Compound; Space group; Case; measured; Functional; Remark; Result
trigonal ZrPtSe3Te; P3m1; neutral zirconium on the platinum site (ZrPt), pure-element reservoirs, 24-atom supercell; -; PBE+D3(BJ); -; defect formation energy -1.29 eV
rhombohedral YZnGaO4; R3m; indium at the zinc position (InZn), site fraction 1/4; -; PBEsol; -; "cell parameter a 3.458 angstrom; unit-cell edge length c 25.54 angstrom; ⟨d_NN⟩ (dopant site, 4-fold coordination) 2.135 angstrom; ΔV/V (per-atom volumes) 2.836 %"
HfTiO4; P-421m; neutral Ti-on-Hf antisite, 24-atom cell, from the pure elements; -; PET-MAD-S 1.6 (machine-learned potential); -; defect formation energy 1.41 eV
trigonal ordered CdSe0.5Te0.5; P3m1; (11-20)-oriented surface, 6.6 Å thick layer; -; LDA; -; γ_surf 0.35 J/m2
monoclinic ordered Ga0.5Al0.5N; Cm; germanium at the gallium position (GeGa) (site 1 of 2), site fraction 1/8; -; PBE; doubtful; ΔE_sub 2.52 eV
trigonal Al3P2As; P3m1; (11-20)-oriented surface, 9.8 Å thick layer; -; HSE06@PBE; -; calculated smallest direct gap 1.745 eV
rhombohedral ordered CdS0.5Se0.5; R-3m; (11-20)-oriented surface, 6.0 Å thick layer; -; PBE; -; γ_surf 0.61 J/m2
monoclinic TiGe2O6; C2; (001)-oriented surface, 17.3 Å thick layer; -; PBEsol; -; calculated E_g 3.66 eV
CdO; F-43m; (110) surface, 7.2 Å film; -; HSE06; -; ionization energy 6.60 eV
MgZn4O5; C2/m; -; Mg0.2Zn0.8O (wurtzite, P63mc): band gap = 3.58 eV (film, 300 K, UV-Vis transmittance and reflectance); HSEsol; -; calculated E_g 3.15 eV
NaCl-type AlAs; -; (001)-oriented surface, 7.9 Å thick layer; -; PBEsol; -; "mean nearest-neighbor separation 2.577 angstrom; film thickness (nucleus to nucleus) 5.446 angstrom; smallest interatomic separation 2.521 angstrom"
O3-LiCoO2; -; (11-20)-oriented surface, 8.5 Å thick layer; -; PBE; -; γ_surf 2.09 J/m2
rhombohedral ScInAl2O6; R3; -; -; SevenNet-0+D3(BJ) (machine-learned potential); -; mean atomic volume 10.1 Å³/atom
monoclinic CrPd3Co2O6; C2/m; (010)-oriented surface, 8.5 Å thick layer; -; PBEsol; -; "mean nearest-neighbor separation 1.897 angstrom; film thickness (nucleus to nucleus) 7.098 angstrom; smallest interatomic separation 1.818 angstrom"
HfC; -; (001) film, around 12 Å in thickness; -; WC; -; WF 4.22 eV
Sn2S3Se; P3m1; neutral Sn interstitial, 24-atom cell, from the pure elements; -; LDA; -; defect formation energy 0.64 eV
TiP-type ZrAs; -; neutral vacancy on the arsenic sublattice (VAs) (site 2 of 2), supercell of 32 atoms, under arsenic-rich conditions; -; LDA; doubtful: it includes the strain energy of another functional's geometry; defect formation energy 4.05 eV
orthorhombic Hf2CSi; Imm2; boron at the carbon position (BC), site fraction 1/8; -; SevenNet-0 (machine-learned potential); -; ΔE_sub -0.63 eV
β-Sn; I41/amd; (101)-oriented surface, 11.3 Å thick layer; bulk Sn (I41/amd): band gap = 0 eV (a metal, no gap); LDA; -; calculated E_g 0.00 eV
InSb; -; (110) film, ≈9 Å thick, Sb → P substitution at the outermost Sb sites; -; PBEsol; -; ionization energy 4.91 eV
triclinic HfNbTi2O8; P1; -; -; PBEsol; -; "cell parameter a 3.902 angstrom; lattice parameter b 6.511 angstrom; unit-cell edge length c 6.675 angstrom"
rhombohedral ordered AlP0.8As0.2; R3m; (11-20)-oriented surface, 7.9 Å thick layer; -; PBE; -; "mean nearest-neighbor separation 2.358 angstrom; film thickness (nucleus to nucleus) 6.653 angstrom; smallest interatomic separation 2.335 angstrom"
ZrO2; -; (101) film, ≈15 Å thick, O → Se substitution at the outermost O sites; -; PBEsol; -; E_vac − E_CBM 4.69 eV
orthorhombic ordered Hf0.5Ti0.5GeSi; F222; (110)-oriented surface, 6.5 Å thick layer; -; optB88-vdW; -; density of states within about 0.2 eV of the Fermi energy 0.471 states/eV per atom
orthorhombic RuS2; Pnnm; (001)-oriented surface, 9.0 Å thick layer; -; PET-OMAD-S (machine-learned potential); -; γ_surf 1.60 J/m2
monoclinic ordered Sc0.8Al0.2N; C2/m; -; -; LDA; -; mean atomic volume 10.4 Å³/atom
cubic Li3SbTe4; P-43m; arsenic at the tellurium position (AsTe), site fraction 1/16; -; PBE; -; "cell parameter a 6.791 angstrom; ⟨d_NN⟩ (dopant site, 4-fold coordination) 2.747 angstrom; ΔV/V (per-atom volumes) -1.686 %"
trigonal ordered Sn0.5Si1.5GeC; P3m1; -; -; r2SCAN; -; density of states within about 0.2 eV of the Fermi energy 0.084 states/eV per atom
fcc Rh; -; -; -; PBEsol; -; density of states within about 0.4 eV of the Fermi energy 1.333 states/eV per atom
rhombohedral Hf3SSe5; R3; sheet, 1 ML; -; rSCAN; -; E_vac − E_CBM 4.99 eV
trigonal Pd2Si; P31m; neutral hydrogen in an interstitial position (H_i), 27-site supercell; -; r2SCAN; -; density of states within about 0.4 eV of the Fermi energy 0.143 states/eV per atom
LaSe; -; (001) film, about 9 Å thick, with Lu for the outermost La; -; PBE; -; density of states within about 0.2 eV of the Fermi energy 0.446 states/eV per atom